Ti3GaB [#63] / DFT-HSE06 / average volume per atom: 14.7 Å^3/atom
Ga2AlP3 [#119], +1.5% biaxial strain in the (001) plane / DFT-r2SCAN / average volume per atom: 20.6 Å^3/atom
CdSnSiO5 [#15] / r2SCAN+D3(BJ)-ATM / average volume per atom: 12.1 Å^3/atom
Rb2LiScF6 [#225] / DFT-PBEsol / average volume per atom: 14.3 Å^3/atom
CaZn2As2 [#164], -1% biaxial strain in the (0001) plane / PET-OMAD-S (machine-learned potential) / average volume per atom: 20.1 Å^3/atom [expt.: unstrained CaZn2As2 (P-3m1): volume = 21.03 Å³/atom (diffraction)]
TaPd2Al [#123], +2% biaxial strain in the (001) plane / HISS+SOC / average volume per atom: 15.2 Å^3/atom
cubic BAs [#216], +1% uniaxial strain along [001] / SCAN+rVV10 / average volume per atom: 13.7 Å^3/atom [expt.: unstrained BAs (F-43m): volume = 13.63 Å³/atom (diffraction)]
B3As2Sb [#44] / OFR2 / average volume per atom: 15.1 Å^3/atom